Calculated properties

Task: estimate the HSEsol result for the (10-11) V4Cr surface (R-3m) (film thickness 13.8 Å).
Answer: computed bandgap energy 0.0 eV

Task: estimate the HSE06 hybrid DFT result for PdTeO3 (C2/m).
Answer: computed bandgap energy 2.5 eV

Task: estimate the optB86b-vdW result for a thin (111)-oriented layer of WMo (thickness ~7 Å, Nb replacing the outermost W atoms).
Answer: computed bandgap energy 0.0 eV

Task: estimate the DFT (PBEsol) result for MgZnS2 (Cm).
Answer: computed bandgap energy 2.6 eV

Q: What does r2SCAN+D3(BJ) give for an ultrathin sheet of scandium iodide (R-3) (3 layers thick)?
A: The computed bandgap energy is 2.4 eV.

Q: What does HISS+SOC give for Pb3Sn2S4Se (I4mm) (remark: doubtful: the gap is so narrow that the bands may be crossed or inverted)?
A: The computed bandgap energy is 0.0 eV.

Task: estimate the MS2 result for MgHgZn2Te4 (Fmm2).
Answer: computed bandgap energy 1.2 eV

Q: What does HSE06 hybrid DFT give for LuScMn2Ru2Si4 (C222)?
A: The computed bandgap energy is 0.0 eV.

Task: estimate the TM result for BaSrAs4F16 (C2/m).
Answer: computed bandgap energy 4.9 eV

Task: estimate the HSE06 hybrid DFT result for La2AsSb (P63/mmc).
Answer: computed bandgap energy 0.0 eV

Task: estimate the HSE06 hybrid DFT result for ScTiNi (Pnma).
Answer: computed bandgap energy 0.0 eV

Q: What does HSE06 hybrid DFT give for the (010) K2VCl3F surface (Immm) (film thickness 12.2 Å) (remark: not the ground state)?
A: The computed bandgap energy is 2.9 eV.

Task: estimate the HSE06 hybrid DFT result for gallium tantalate (Pbcn).
Answer: computed bandgap energy 4.7 eV
When GaTaO4 (P2/c) is measured, the band gap is 4.61 eV (powder, diffuse reflectance).

Task: estimate the HSE06 hybrid DFT result for the (100) surface of Sc2Se (Pnma) (3.6 Å film) (remark: doubtful).
Answer: computed bandgap energy 0.3 eV

Task: estimate the HSE06+D3 result for an ultrathin sheet of ScSeCl (Pmmn) (2 layers thick).
Answer: computed bandgap energy 2.4 eV

Q: What does DFT (PBEsol) give for In4PAs3 (Cm)?
A: The computed bandgap energy is 0.0 eV.